DFT results

formula	symmetry	case	lab value	theory	remark	result
monoclinic ordered InTe<sub>0.5</sub>Se<sub>0.5</sub>	Cm, no. 8	-	-	r²SCAN+D3(BJ)	-	mean interlayer spacing ⟨d⟩ 8.744 Å
(010) orthorhombic Hg<sub>3</sub>Se<sub>2</sub>Te surface	Imm2, no. 44	film thickness 6.8 Å	-	PBE+D3(BJ)	doubtful: it includes the strain energy of another functional's geometry	E<sub>surf</sub> 0.38 J m⁻²
orthorhombic ordered Sc<sub>0.5</sub>Al<sub>0.25</sub>In<sub>0.25</sub>N	Pmm2, no. 25	-	-	LAK	doubtful	orientationally averaged effective hole mass (harmonic average) 0.618 m0
orthorhombic Al<sub>3</sub>PAs<sub>2</sub>	Imm2, no. 44	Ge<sub>P</sub>, 1 of 5 replaced	-	LDA	-	ΔE<sub>sub</sub> 2.21 eV
Hg2ZnTe3	C2	neutral Hg-on-Zn antisite, under -2% of biaxial strain in the (100) plane (on the ordered crystal's own axes), 24-atom cell, from the pure elements	-	r²SCAN+D3(BJ)	-	defect formation enthalpy ΔH<sub>f</sub> 0.53 eV
(110) cubic TaC surface	F-43m, no. 216	film thickness 8.4 Å	-	PBEsol	-	DOS within ~0.2 eV of E<sub>F</sub> 0.344 states/eV per atom
GaTe	R3m	-	GaTe (C2/m): volume = 29.94 Å³/atom (diffraction)	LDA	-	average volume per atom 28.7 Å³ per atom
tetragonal Mo<sub>2</sub>CuAl<sub>5</sub>	P4/mmm, no. 123	Vac<sub>Cu</sub><sup>0</sup>, pure-element reservoirs, 32-atom supercell	-	MACE-MPA-0 (machine-learned potential)	-	defect formation enthalpy ΔH<sub>f</sub> 1.42 eV
AuAl	-	(100)-oriented slab, roughly 13 Å in thickness, outermost Al sites occupied by Tl	-	PBEsol	-	electron work function 3.79 eV
monoclinic SnPtSe<sub>4</sub>	P2<sub>1</sub>/m, no. 11	2D form, 2 ML	-	HSE06@PBE	-	E<sub>vac</sub> − E<sub>VBM</sub> 5.95 eV
monoclinic Y<sub>2</sub>GaVO<sub>7</sub>	Cm, no. 8	Va<sub>O</sub><sup>0</sup> (site 1 of 5), pure-element reservoirs, 33-atom supercell	-	PBEsol	-	defect formation enthalpy ΔH<sub>f</sub> 5.47 eV
trigonal ordered WS<sub>0.25</sub>Se<sub>1.75</sub>	P3m1, no. 156	Vac<sub>Se</sub><sup>0</sup> (site 2 of 7), calculated in a cell of 36 atoms	-	PBE0@PBE	doubtful	computed largest gap near E<sub>F</sub> 1.419 eV
ZnCl2	I-42d	-	ZnCl2 (P21/c): volume = 25.33 Å³/atom (diffraction)	PBEsol	-	average volume per atom 25.4 Å³ per atom
rhombohedral BiSbSe<sub>3</sub>	R3m, no. 160	2D form, 3 ML	-	PBE+D3(BJ)	-	cleavage energy E<sub>cl</sub> 0.42 J m⁻²
Ge2Si	C2/m	neutral Si vacancy, under +0.5% of biaxial strain in the (001) plane ({311} on the underlying cubic axes), 36-atom cell	-	PW91	-	computed energy separation between the highest filled and lowest empty states 0.000 eV
Ge3Sn2SiN8	Pm	-	-	LDA	-	m<sub>e</sub>* 0.27 m0
trigonal NaTiWO<sub>4</sub>	P3m1, no. 156	2D form, 1 monolayer	-	PBE+D3(BJ)	-	DOS within ~0.2 eV of E<sub>F</sub> 0.457 states/eV per atom; spin polarization around the Fermi energy 41.13 %; maximum local spin moment 0.358 Bohr magnetons
AgInBi	Imm2	(010) surface, 10.6 Å film	-	PBEsol	-	DOS within ~0.2 eV of E<sub>F</sub> 0.562 states/eV per atom
(11-20) rhombohedral ordered ZnS<sub>0.5</sub>Te<sub>0.5</sub> surface	R3m, no. 160	film thickness 4.1 Å	-	PBE+D3	doubtful: it includes the strain energy of another functional's geometry	E<sub>surf</sub> 0.43 J m⁻²
monoclinic Bi<sub>2</sub>InSbTe<sub>3</sub>Se<sub>3</sub>	Cm, no. 8	-	-	PET-OMat-S+D3(BJ) (machine-learned potential)	-	average volume per atom 29.7 Å³ per atom
(100) orthorhombic La<sub>3</sub>Sc surface	Imm2, no. 44	film thickness 5.4 Å	-	r2SCAN	-	electron work function 2.81 eV
Pb2LaNbS5O	Pmm2	-	-	PBEsol	doubtful	orientationally averaged effective hole mass (harmonic average) 0.504 m0
ordered InTe<sub>0.5</sub>S<sub>0.5</sub>	-	2D form	-	PBEsol	-	computed E<sub>gap</sub> 1.36 eV
(001) MoSi2-type Au<sub>2</sub>Al surface	-	film thickness 17.4 Å	-	r2SCAN	-	E<sub>surf</sub> 1.37 J m⁻²
trigonal ordered Sn<sub>0.5</sub>Si<sub>0.5</sub>C	P3m1, no. 156	Vac<sub>Si</sub><sup>0</sup>, pure-element reservoirs, 36-atom supercell	-	revTPSS	doubtful: it includes the strain energy of another functional's geometry	defect formation enthalpy ΔH<sub>f</sub> 7.04 eV
AgCl₄In	C2/m	2D form, 2-layer-thick film	-	PBE+D3(BJ)	-	electron affinity χ 4.69 eV
rock-salt ZrN	Fm-3m	(110) surface, 9.8 Å film	-	SevenNet-0 (machine-learned potential)	-	E<sub>surf</sub> 2.06 J m⁻²
hexagonal LaYCl<sub>6</sub>	P-6, no. 174	-	-	PET-OMAD-S+D3(BJ) (machine-learned potential)	-	maximum phonon frequency at Γ (simulation cell) 256.2 1/cm
monoclinic ordered Ba<sub>0.5</sub>Sr<sub>0.5</sub>Pd<sub>2</sub>As<sub>2</sub>	C2/m, no. 12	Sb<sub>As</sub> (site 1 of 2), 1 of 12 replaced	-	PBE	-	DOS within ~0.4 eV of E<sub>F</sub> 0.455 states/eV per atom
orthorhombic Ge<sub>2</sub>Si<sub>5</sub>	Imm2, no. 44	-	-	r2SCAN	-	cell parameter a 3.888 Å; b lattice parameter 3.890 Å; lattice constant c 38.48 Å
TaMoN	P4/nmm	(100) surface, 4.6 Å film	-	PBEsol	doubtful: it includes the strain energy of another functional's geometry	E<sub>surf</sub> 3.44 J m⁻²
ZrNi	-	(001) film, about 8 Å thick	-	LDA	-	electron work function 3.62 eV